Task: estimate the r2SCAN result for CsTlC4O4 (space group I-4m2).
Answer: calculated minimum direct band gap 2.16 eV

Q: What does r2SCAN give for lithium metathioborate (space group I-42d)?
A: The calculated minimum direct band gap is 2.82 eV.

Q: What does HSE06 give for Na2(NO3)Cl (space group P2/c)?
A: The calculated minimum direct band gap is 5.15 eV.

Task: estimate the HSE06 result for LiRhF4 (space group P2/c).
Answer: calculated minimum direct band gap 3.95 eV

Q: What does HSE06 give for RbNF6 (space group R-3)?
A: The calculated minimum direct band gap is 4.69 eV.

Task: estimate the r2SCAN result for Li2CuTaSe4 (space group P-42m).
Answer: calculated minimum direct band gap 2.46 eV

Q: What does HSE06 give for h-boron nitride (space group P6_3/mmc)?
A: The calculated minimum direct band gap is 4.97 eV.
When BN (hexagonal (h-BN), P63/mmc) is measured, the smallest direct gap is 6.45 eV (film, doped, 300 K, photocurrent excitation spectroscopy).

Task: estimate the HSE06 result for NiAsP (space group Cc).
Answer: calculated minimum direct band gap 1.51 eV

Task: estimate the HSE06 result for Cr3Mn2ZnSi9 (space group C2).
Answer: calculated minimum direct band gap 1.40 eV

Q: What does HSE06 give for Tl4SnS3 (space group P4/ncc)?
A: The calculated minimum direct band gap is 0.88 eV.

Q: What does HSE06 give for CuSi2P3 (space group Cmc2_1)?
A: The calculated minimum direct band gap is 1.64 eV.

Task: estimate the HSE06 result for ordered Ba0.5Sr0.5O (space group P6_3/mmc).
Answer: calculated minimum direct band gap 4.37 eV, density 5.71 g/cm3 and energy relative to competing phases 20 meV/atom

Q: What does HSE06 give for Cd3In2Te6 (space group R3)?
A: The calculated minimum direct band gap is 1.45 eV.

Q: What does HSE06 give for BaNb2WSe6 (space group P-62m)?
A: The calculated minimum direct band gap is 1.55 eV and the density is 6.39 g/cm3.

Q: What does HSE06 give for Ba2TiPoO6 (space group Fm-3m)?
A: The calculated minimum direct band gap is 3.36 eV.

Q: What does HSE06 give for defect chalcopyrite CdIn2Te4 (space group I-4)?
A: The calculated minimum direct band gap is 1.52 eV.
Experimentally, CdIn2Te4 (I-4) has a smallest direct gap of 1.25 eV.

Task: estimate the HSE06 result for celestite (strontium sulfate).
Answer: calculated minimum direct band gap 8.12 eV, density 3.90 g/cm3 and energy relative to competing phases 14 meV/atom
When it is measured, the density is 3.96 g/cm³ (288 to 298 K).

Q: What does HSE06 give for V2WO8 (space group Cm)?
A: The calculated minimum direct band gap is 3.01 eV.

Q: What does HSE06 give for Aurivillius-phase barium bismuth tantalate (space group I4/mmm)?
A: The calculated minimum direct band gap is 3.89 eV.

Task: estimate the HSE06 result for Cu3CdSeI3 (space group P-3m1).
Answer: calculated minimum direct band gap 2.08 eV

Task: estimate the HSE06 result for Cs2AgIrF6 (space group Fm-3m).
Answer: calculated minimum direct band gap 3.65 eV

Task: estimate the HSE06 result for BaLa2S4 (space group I-42d).
Answer: calculated minimum direct band gap 3.06 eV

Task: estimate the HSE06 result for LiCuHfSe2S (space group Cmcm).
Answer: calculated minimum direct band gap 1.37 eV and calculated band gap including spin-orbit coupling 1.21 eV

Q: What does HSE06 give for NaInCl2 (space group R-3m)?
A: The calculated minimum direct band gap is 3.63 eV.